PbSbAsO₆ in P312, No. 149, -1% (0001) biaxial strain by WC => calculated smallest direct gap 2.381 eV
Al₃PAs₂ in Imm2, No. 44 by RPBE => reciprocal of the direction-averaged inverse hole effective mass 0.263 m₀
SnSrHf₂O₆ in P4/mmm, No. 123, under 3 GPa pressure by PBE => lowest ω_opt(Γ) (< 0 if imaginary) -138.2 1/cm
MgSnO₂ in P2₁/m, No. 11 by PBEsol => electron effective mass m* 0.64 m₀
BiAlO3 in R-3c by PBEsol => lowest ω_opt(Γ) (< 0 if imaginary) -112.8 1/cm, ε_∞ (isotropic average) 7.080, mean long-wavelength refractive index 2.661, double refraction (n_e − n_o) 0.073
Ga₂AlB₃N₆ in P3m1, No. 156 by LDA => calculated E_gap 0.0 eV
wurtzite indium nitride in P6₃mc, No. 186 by PBE => volume per atom 16 Å3/atom; vs expt.: volume 15.39 Å³/atom (diffraction)
GeSi₃ in R3m, No. 160, under 1.5 GPa pressure by PBE (remark: without LO-TO splitting) => highest phonon wavenumber at q = 0 (without LO–TO splitting) 491 1/cm; vs expt.: Si0.75Ge0.25 (diamond-type random alloy, Fd-3m): highest zone-centre phonon 502 cm⁻¹ (film, 300 K, Raman scattering)
BAlN₂ in P4̄m2, No. 115 by PBE+D3(BJ) => electron effective mass m* 0.42 m₀
WMoSe3Te, sheet, -0.75% uniaxial strain in its plane, at right angles to a shortest lattice vector by PBE => calculated smallest direct gap 1.306 eV
CaTlScN₂ in R3m, No. 160 by PET-OMat-S (machine-learned potential) => E_f -0.8 eV atom⁻¹
germanium dioxide (GeO₂) in P3₁21, No. 152, under 6 GPa pressure by LDA (remark: doubtful) => mean distance to the closest neighbouring atom 1.729 Å, minimum distance from Ge to any other atom 1.729 Å